crystal; symmetry; case; method; volume per atom [Å³/atom]; measured
RaPbCl6; R-3; -; PET-MAD-S 1.6 (machine-learned potential); 28.8; -
Lu2AlSi2; Immm, #71; -; PET-OMat-S (machine-learned potential); 19.3; volume = 19.07 Å³/atom (diffraction)
Zr8Co3Cu; C222; +1% biaxial strain in the (010) plane; vdW-DF2; 19.8; -
Ni2CuAl4; R-3m, #166; -; MACE-MPA-0 (machine-learned potential); 15.3; -